Simulation summary

According to r2SCAN, Nd4PTe3 in Cmmm has a volume of 30.7 A^3/atom.

At the r2SCAN level, the intermetallic CaMg3Cu (102) surface in Pnma shows a surface energy per unit area of 0.75 J m⁻².

According to r²SCAN+rVV10, the scandium telluride Sc9Te2 in Cmc21 has a calculated E_gap of 0.00 eV.

According to r²SCAN+rVV10, the magnesium beryllium selenide Mg3BeSe4 in I-42m has a volume of 23.5 A^3/atom.

At the an optimally tuned hybrid with spin-orbit coupling level, K3TcN3 in P21/c shows a calculated E_gap of 3.10 eV.

According to r²SCAN+rVV10, hemimorphite (Zn4Si2O7(OH)2·H2O) has a volume of 11.4 A^3/atom. In experiments on Zn4Si2O7(OH)2·H2O (Imm2), the volume is 11.53 Å³/atom (diffraction).

At the r2SCAN level, the titanium molybdenum nitride TiMoN2 in P-6m2 shows an E_f of -1.08 eV per atom.

At the DD-r²SCANH with spin-orbit coupling level, the strontium zinc phosphide SrZn2P2 in P-3m1 shows a calculated E_gap of 1.57 eV. Experiment gives SrZn2P2 (P-3m1) a band gap of 1.7 eV (powder, diffuse reflectance).